With WC, we obtain for Al2InF9 (space group P-3m1) a m_e* of 0.63 m0.
With DFT (LDA), we obtain for a freestanding sheet of orthorhombic BN (space group Fmm2) (2-layer stack) an energy of cleavage of 0.15 J m⁻².
With DFT-PBE, we obtain for Al substituting for Si (site 4 of 5) in Ti4GeSi7 (space group C2) (4.76% Al) a density of electronic states g(E) within roughly 0.4 eV on either side of the Fermi level of 0.373 states/eV per atom.
Calculations on a freestanding sheet of Cr2Si2TeS5 with SevenNet-l3i5 (machine-learned potential) (remark: not the ground state; doubtful: the cell and its end members may not have kept one structure) yield a mixing enthalpy ΔH_mix with respect to CrSiTe3 and CrSiS3 in the same 2D structure of 28.53 meV per atom.
Calculations on TiZrSnSiO8 (space group P-1) with rigid-ion Morse (force field) yield an average volume per atom of 10.8 Å³/atom.
Calculations on the neutral hafnium vacancy (V_Hf) in trigonal Ti2HfN3 (space group P-3m1) (48-atom simulation cell, with respect to the elemental phases) with PET-OMAD-S (machine-learned potential) yield an E_f of 2.84 eV.
With DFT-PBEsol, we obtain for S substituting for F in rock-salt NaF (space group Fm-3m) (1 in 16) an energy of substitution of 6.50 eV.
Experimentally, bulk Mg (P63/mmc) has a band gap of 0 eV (a metal, no gap). Calculations on the hcp Mg (0001) surface (slab thickness = 7.7 Å) with DFT-PBEsol yield a calculated band gap of 0.00 eV.